DFT results

Calculations on TiTaCo6 (P4/mmm) (+3.6% uniaxial strain along [100], other dimensions held) with DFT-PBEsol yield a DOS within ~0.2 eV of EF of 1.127 states/eV per atom. With DFT-PBE, we obtain for cubic AlLaO₃ (remark: doubtful) a hole effective mass (harmonic mean over directions) of 0.906 m_e. Calculations on Ni3Ge2Si3As6 (I-43m) with DFT-PBE yield a mean atomic volume of 18.2 Å³/atom. Calculations on In₃PAsSb (No. 8) (biaxially strained by -3.6% in the (001) plane) with DFT-PBE yield a ΔE vs. the undeformed cell of 20.80 meV per atom and a ⟨σ∥⟩ (tension positive) of -3.101 GPa. Calculations on NbLi₂Se₂ (No. 115) ((001)-plane biaxial strain: +2.4%, cell clamped out of plane) with BLYP yield a computed energy gap of 0.00 eV. With GFN1-xTB (tight binding), we obtain for ordered Si₀.₅Sn₀.₅ (No. 160) (under uniaxial strain of -2.25% in the [11-20] direction) a ΔE vs. the undeformed cell of 2.412 meV per atom and an applied uniaxial stress (σ > 0 for tension) of -1.229 GPa. Calculations on Na₂S₃ (No. 36) with DFT-PBE yield a mean atomic volume of 21.9 Å³/atom. Calculations on Cd4S2SeTe (Pm) (at 2 GPa) with HSE06@PBE yield a computed energy gap of 1.12 eV. Calculations on HgLiB₂C₂ (No. 164) (at 6 GPa) with PBE+D4 yield a mean atomic volume of 9.7 Å³/atom. With HSE06@PBE, we obtain for ordered WS₀.₅Se₁.₅ (No. 187) (under uniaxial strain of -1% in the [11-20] direction) a computed energy gap of 0.96 eV. Calculations on RuPdIrSi6 (P3m1) with MACE-MPA-0 (machine-learned potential) (remark: without LO-TO splitting) yield an ω_max(Γ) of 324 cm-1. Calculations on Al₆P₃As₂Sb (No. 5) (sheared by +1.2% between the [010] and [001] axes) with HSE06@PBE yield a computed minimum vertical band gap of 1.779 eV. Calculations on WMoO6 (P4mm) with DFT-PBE (remark: without LO-TO splitting) yield an ω_max(Γ) of 989 cm-1. With DFT (LDA), we obtain for VHfCN (No. 160) a DOS within ~0.2 eV of EF of 0.429 states/eV per atom and a Fermi-surface average of vF of 4.156 10⁵ m/s. With DFT-PBE, we obtain for 8H-ZnS (under uniaxial strain of +1.5% in the [0001] direction) a ΔE vs. the undeformed cell of 1.608 meV per atom and an applied uniaxial stress (σ > 0 for tension) of 1.703 GPa. With DFT-PBE, we obtain for PbZnCu₂O₄ (No. 164) a DOS within ~0.2 eV of EF of 0.843 states/eV per atom and a maximum local spin moment of 0.016 μB. With PET-OMat-S (machine-learned potential), we obtain for Fe2IrPd (P4/mmm) (+1.6% biaxial strain in the (001) plane, other dimensions held) a ΔE vs. the undeformed cell of 6.825 meV per atom and a ⟨σ∥⟩ (tension positive) of 4.970 GPa. Calculations on MnKTlF₄ (No. 107) with DFT-PBEsol yield a net magnetic moment μ of 0.71 μ_B/atom. Calculations on WTaTe₈ (No. 89) with DFT-PBE yield a DOS within ~0.2 eV of EF of 0.374 states/eV per atom. Calculations on a nanosheet of PtHf₂S₅Se (uniaxial strain of +2% in the sheet plane, transverse to the shortest primitive vector) with DFT-PBE (remark: doubtful) yield an electron affinity (EA) of 4.85 eV. Calculations on Ta₂SrBaO₆ (No. 123) with DFT (LDA) yield a mean atomic volume of 13.0 Å³/atom. With PET-OMat-S (machine-learned potential), we obtain for ReWO₆ (No. 123) (at 3 GPa) a mean atomic volume of 13.9 Å³/atom. Calculations on Cu₇Ni (No. 65) with revPBE yield a DOS within ~0.2 eV of EF of 0.385 states/eV per atom. With DFT-PBE, we obtain for a nanosheet of ordered PbS₀.₅Se₀.₅ (uniaxial strain of -1% in the sheet plane, transverse to the shortest primitive vector) (remark: doubtful) an electron affinity (EA) of 3.02 eV. With DFT-PBE, we obtain for Cd₃Se₃O₁₀ (No. 4) (biaxially strained by -1.5% in the (010) plane) a computed energy gap of 3.25 eV. Experimentally, unstrained Cd3Se3O10 (P21) has a band gap of 4.39 eV (298 K, UV-vis diffuse reflectance). With DFT (r2SCAN), we obtain for Co₂Ca₄O₇ (No. 64) a maximum local spin moment of 2.940 μB. With GW (G0W0 from PBE), we obtain for wurtzite CuCl (P63mc) a computed energy gap of 1.65 eV. Experiment gives CuCl (F-43m) a band gap of 3.4 eV. With DFT-PBE, we obtain for V2IrIn3 (P63/mmc) a net magnetic moment μ of 0.00 μ_B/atom. With SevenNet-0 (machine-learned potential), we obtain for NbBiLi₂O₆ (No. 146) a mean atomic volume of 11.6 Å³/atom. Calculations on Li₂SbNbO₆ (No. 146) with DFT-PBE yield an electron effective mass m* of 0.72 m_e. With DFT-PBEsol, we obtain for ordered InAs₀.₅Sb₀.₅ (No. 115) a bulk elastic modulus of 48 GPa. Calculations on Pt₂TaTe₆ (No. 12) (at 1.5 GPa) with DFT (LDA) yield a computed energy gap of 0.00 eV.